First-principles data

Crystal; Symmetry; Case; Theory; Remark; Result; measured
Si3C; P-4m2; -; r²SCAN; -; DOS within ~0.2 eV of EF 0.086 states/eV per atom; -
trigonal PtSn₂S₃Se₃; P3m1, trigonal; +2.4% strain along [0001], no Poisson relaxation; LDA; doubtful: it relaxed to a cell whose proportions differ from the given one's by over 8%; "energy difference ΔE with respect to the unstrained lattice 1.535 meV/atom; uniaxial stress (+ tensile, − compressive) 0.899 GPa"; -
cubic YOH; F4̄3m, cubic; -; SG4; -; static k value 15.4; -
trigonal MgKPCl₆; P312, trigonal; (101̄0)-plane biaxial strain: +3.6%, cell clamped out of plane; PBEsol0; -; theoretical direct gap Eg,dir 4.918 eV; -
rhombohedral Cu₂Ni₃; R3̄m, rhombohedral; at 8 GPa; EAM (force field); -; lowest ω_opt(Γ) (< 0 if imaginary) 88.07 cm-1; -
cubic AgCa₂Sb; Fm3̄m, cubic; -; LDA; -; "shear modulus (VRH average) 29.21 GPa; E_Hill 73.40 GPa; C11 86.37 GPa; C12 32.23 GPa; C44 30.73 GPa; ν (Hill average) 0.257"; -
orthorhombic MoZr₃N₄; Pmm2, orthorhombic; -; PET-OMat-S (machine-learned potential); -; bulk elastic modulus 255 GPa; -
orthorhombic Zn₄STe₃; Pmm2, orthorhombic; -; r²SCAN; -; "mass density 5.378 g/cm3; mean nearest-neighbour distance 2.497 angstrom; unit-cell parameter a 4.205 angstrom; b 8.428 angstrom; lattice parameter c 5.894 angstrom; average distance d_avg from Zn to the 4 nearest atoms 2.574 angstrom"; -
monoclinic In₂AuAgZr₈; C2/m, monoclinic; -; LDA; doubtful: it includes the strain energy of another functional's geometry; enthalpy of mixing ΔH_mix from the Cmmm end members Zr₄AgIn and Zr₄AuIn 0.133 meV/atom; -
trigonal Zn₂CdMgS₄; P3m1, trigonal; -; WC; doubtful: it includes the strain energy of another functional's geometry; formation energy per atom -0.91 eV atom⁻¹; -
rhombohedral ZnNaCl₃; R3̄, rhombohedral; -; HISS; doubtful; direction-averaged hole mass mh (harmonic mean) 1.561 m₀; -
tetragonal PbPt₄; I4/m, tetragonal; -; r²SCAN; without LO-TO splitting; top zone-centre optical mode 145 cm-1; -
Y3Ru2In; P4/mmm; +1% biaxial strain in the (110) plane; r²SCAN; -; perpendicular strain ε⊥ along the (110) normal -0.913 %; -
orthorhombic TiNbTa₂S₈; Pmm2, orthorhombic; -; r2SCAN+SOC; -; net magnetization 0.07 Bohr magnetons per atom; -
orthorhombic Ag₅Ni; Cmmm, orthorhombic; -; LDA (VWN); -; DOS within ~0.2 eV of EF 0.396 states/eV per atom; -
NaZnSb; P63mc; -; PBEsol; -; "shear modulus (VRH average) 30.41 GPa; E_Hill 74.35 GPa; C11 90.05 GPa; C12 32.06 GPa; C13 24.42 GPa; C33 66.26 GPa"; -
Cd4ZnSeTe4; I-4m2; -; PBEsol; -; bulk elastic modulus 45 GPa; -
trigonal VSnS₃Se; P3m1, trigonal; -; optB88-vdW; -; "DOS within ~0.2 eV of EF 0.533 states/eV per atom; spin polarization ratio near the Fermi energy -44.48 %; largest atomic spin magnetic moment 0.672 μ_B"; -
tetragonal Si₅C; I4̄m2, tetragonal; at 2.5 GPa; r²SCAN; -; volume strain εV -2.026 %; -
tetragonal Ru₂MoZr₃; P4/mmm, tetragonal; -; r²SCAN; -; atomic volume 17.7 Å³/atom; -
V2Fe; P-3m1; at 2.5 GPa; MACE-MPA-0 (machine-learned potential); -; atomic volume 12.2 Å³/atom; -
rhombohedral CaSb₂S₄; R3̄m, rhombohedral; -; BEEF-vdW; -; average electron effective mass 0.31 m₀; -
Bi2OS2; Ibam; -; SevenNet-0 (machine-learned potential); -; atomic volume 22.3 Å³/atom; -
monoclinic BaHBrCl; Pm, monoclinic; (001) in-plane biaxial strain of +1%; r²SCAN; -; "lowest ω_opt(Γ) (< 0 if imaginary) 45.93 cm-1; relative permittivity εr (electronic contribution, averaged over directions) 2.969; direction-averaged n(0) 1.723"; -
CuPdAg4; Pmmm; -; PBEsol; -; lowest ω_opt(Γ) (< 0 if imaginary) 56.35 cm-1; -
trigonal ReVP₂; P3̄m1, trigonal; -; HSEsol; -; atomic volume 12.9 Å³/atom; -
Sn4ZnS2Se3; Imm2; on the lattice of Cd4ZnS2Se3; PET-OMat-S (machine-learned potential); without LO-TO splitting; top zone-centre optical mode 293 cm-1; -
tetragonal MgRbP; P4/nmm, tetragonal; -; PET-OMat-S (machine-learned potential); -; "C44 13.11 GPa; ν (Hill average) 0.208; longitudinal sound velocity vl (polycrystalline) 4.095 km/s; transverse wave speed cT in a polycrystalline solid 2.486 km/s; θD^el 271.1 K"; -
orthorhombic Co₂LuGdSi₂; Imma, orthorhombic; -; PBEsol; -; net magnetization 1.23 Bohr magnetons per atom; -
orthorhombic Au₅Ni; Cmmm, orthorhombic; -; AM05; -; DOS within ~0.2 eV of EF 0.450 states/eV per atom; -
orthorhombic AuPdRhZr; Pmmm, orthorhombic; +1.6% strain along [010], no Poisson relaxation; r²SCAN; without LO-TO splitting; top zone-centre optical mode 187 cm-1; -
TiAl3-type Ga₃Nb; -; uniaxial [001] strain of -0.8%; HSEsol; -; atomic volume 15.2 Å³/atom; unstrained Ga3Nb (I4/mmm): volume = 15.65 Å³/atom (293 K, diffraction)